Calculated properties

At the PBEsol+SOC level, MgFeNi2C (P4/mmm) shows a net magnetic moment of 0.0 μB/atom.
According to PBEsol+SOC, PrAuSn (P6_3mc) has a net magnetic moment of 0.7 μB/atom.
At the WC level, FeNiCu2 (I-4m2) shows a net magnetic moment of 0.9 μB/atom.
According to r2SCAN meta-GGA, PtPd3Mn4 (I4/mmm) (-2.4% uniaxial strain along [100]) has a net magnetic moment of 0.0 μB/atom.
According to HSE06 hybrid DFT, Li3CeBi2 (P-3m1) has a net magnetic moment of 0.2 μB/atom.
At the optB86b-vdW+SOC level, Ba2TiFeO6 (Fm-3m) shows a net magnetic moment of 0.3 μB/atom.
According to r2SCAN+SOC, Mg8Sr3Er (P-4m2) has a net magnetic moment of 0.2 μB/atom.
At the DFT (PBEsol) level, NaTbO2 (I4_1/amd) shows a net magnetic moment of 1.5 μB/atom.
At the OFR2 level, Ni7Cu (Fm-3m) (on the lattice of Ni7Ag) shows a net magnetic moment of 0.5 μB/atom.
At the LAK level, layered LiCrO2 shows a net magnetic moment of 0.8 μB/atom.
At the HSE06 hybrid DFT level, VCr2S6 (P-31m) shows a net magnetic moment of 0.6 μB/atom.
According to TASK, Ti3InO (Pm-3m) has a net magnetic moment of 0.8 μB/atom.
According to PBEsol+SOC, Ru3PtNi2 (P3m1) has a net magnetic moment of 0.2 μB/atom.
According to DFT-LDA, OsAlO4 (P2_1/c) has a net magnetic moment of 0.1 μB/atom.
At the DFT-LDA level, Zr3FeO (Pm-3m) (on the lattice of Zr3TiO) shows a net magnetic moment of 0.5 μB/atom.
According to HSE03, L12 CrPd3 has a net magnetic moment of 0.1 μB/atom.
According to r2SCAN meta-GGA, Ti4Co3Cu (Pmmm) (+1.5% shear strain between [100] and [010]) (remark: doubtful) has a net magnetic moment of 0.2 μB/atom.
According to HSE06 hybrid DFT, MnGa2S2Se2 (P1) has a net magnetic moment of 0.7 μB/atom.
According to MS0, RbOsF6 (R-3) (on the lattice of KOsF6) has a net magnetic moment of 0.4 μB/atom.
At the BEEF-vdW level, Fe2CoGe (P4/mmm) (-1% biaxial strain in the (100) plane) shows a net magnetic moment of 1.3 μB/atom. As measured, unstrained Fe2CoGe (F-43m) has a saturation moment per atom of 1.35 μB (polycrystal, 5 K, SQUID magnetometry at 5 T).
At the LAK level, BaFeRuO6 (P312) shows a net magnetic moment of 0.7 μB/atom.
At the HSE06 hybrid DFT level, Y2Mn2CoRuGe4 (C222) shows a net magnetic moment of 0.9 μB/atom.
At the DFT (PBEsol) level, CoTaO3 (R-3) shows a net magnetic moment of 0.4 μB/atom.
At the r2SCAN meta-GGA level, Rh2MnAl (P4/mmm) shows a net magnetic moment of 1.1 μB/atom.